Computed values

LuTe$_{2}$ in P4/nmm, No. 129, neutral vacant Lu site (Va$_{Lu}$), 24-atom supercell
functional: DFT (PBE)
remark: doubtful
mean density of states in a window of roughly ±0.4 eV centred on E$_{F}$: 0.372 states/eV per atom

SiGe in Amm2, No. 38, (010) surface, 5.9 Å slab, dangling bonds saturated with H
functional: HSE06 hybrid DFT
calculated band gap: 2.1 eV
experimental value: Si0.5Ge0.5 (alloy, amorphous): optical gap = 1.45 eV (film, hydrogenated a-Si,Ge:H, about 50 at.% Ge, glow discharge, Tauc plot)

Cu$_{2}$Al$_{3}$ in P$\bar{3}$m1, No. 164, neutral interstitial C (C$_{i}$), 30-atom supercell
functional: AM05
mean density of states in a window of roughly ±0.4 eV centred on E$_{F}$: 0.288 states/eV per atom

wurtzite GaP in P63mc, (10-10) surface, 10.0 Å film
functional: DFT (PBEsol)
CBM depth below vacuum: 3.9 eV
experimental value: GaP (F-43m): electron affinity = 4 eV (300 K)

In$_{17}$RuP$_{12}$As$_{6}$ in Cm, No. 8
functional: DFT (PBEsol)
lattice parameter along the a axis: 15.46 Å
cell length b: 12.54 Å
c lattice constant: 9.958 Å

TaMo$_{3}$N$_{4}$ in P$\bar{3}$m1, No. 164, neutral interstitial C (C$_{i}$), 32-atom supercell
functional: DFT (PBE)
mean density of states in a window of roughly ±0.4 eV centred on E$_{F}$: 0.379 states/eV per atom

3C-Ag, (111) surface, 7.0 Å thick layer
functional: DFT (PBE)
E$_{vac}$ − E$_{F}$: 4.5 eV
experimental value: work function = 4.72 eV (fcc, (111) face, photoelectric measurement)

2H-SnS2 in P-3m1, Sb substituting for Sn, under -2.4% of biaxial strain in the (0001) plane, 1 in 9
functional: PBE+D3(BJ)
lattice parameter along the a axis: 3.579 Å
c lattice constant: 5.896 Å
average bond length at the dopant site (6 nearest neighbors): 2.601 Å
lattice volume change on a per-atom basis: -0.056 %

TiNbVTaO8 in Pm
functional: MACE-MPA-0 (machine-learned potential)
remark: doubtful: the cell and its end members may not have kept one structure
enthalpy of mixing ΔH$_{mix}$ from the Pm end members TiNb$_{2}$TaO$_{8}$ and TiV$_{2}$TaO$_{8}$: -55.96 meV/atom

Cd$_{3}$S$_{2}$Se in P3m1, No. 156, neutral Cd self-interstitial (Cd$_{i}$), 36-atom supercell
functional: DFT (PBE)
max. displacement of host atoms: 0.165 Å

Pb7S6Se in C2/m
functional: r2SCAN meta-GGA
remark: doubtful
harmonic average of the effective mass of holes over crystal directions: 0.148 m₀

Mo$_{4}$S$_{7}$Se in Pm, No. 6, neutral vacant Mo site (Va$_{Mo}$) (site 2 of 4), 24-atom cell, μ$_{i}$ = μ$_{i}$(pure element)
functional: optB86b-vdW
remark: doubtful: it includes the strain energy of another functional's geometry
defect formation energy: 5.9 eV